Simulation summary

Crystal	Symmetry	Functional	Magnetic moment [μB per atom]	lab value
Cr3Rh7	C2/m	DFT-r2SCAN	0.0	-
CaLa5N6	C2/m	DFT-r2SCAN	0.0	-
MnFeB2	Pmc21	DFT-r2SCAN	1.1	MnFeB2 (alloy, Pnma): saturation moment per atom = 0.6816 μB (magnetometry)
Sc3MgZn	Cmcm	DFT-r2SCAN	0.2	-
YbS2	P-1	DFT-r2SCAN	0.2	-
V2Fe4GeSi	P4/mmm	DFT-r2SCAN	0.0	-
Pb2Gd2O7 pyrochlore	-	DFT-r2SCAN	0.0	-
MnNi2Pt	P4/mmm	DFT-r2SCAN	1.4	-
VNi12Zn3	P4/mmm	DFT-r2SCAN	0.2	-
LaCo2Zn2	C2/m	DFT-r2SCAN	0.0	-
Ti2Sn	Cmcm	DFT-r2SCAN	0.0	-
GdMoO4Br	P-1	DFT-r2SCAN	0.0	-
Rb2NpPuBr8	P-1	r2SCAN+rVV10	0.0	-
Ba17Sr12	R3m	DFT-r2SCAN	0.1	-
V4GePN2	P-6m2	DFT-r2SCAN	0.0	-
C17H15NNiO5S	P-1	r2SCAN+rVV10	0.0	-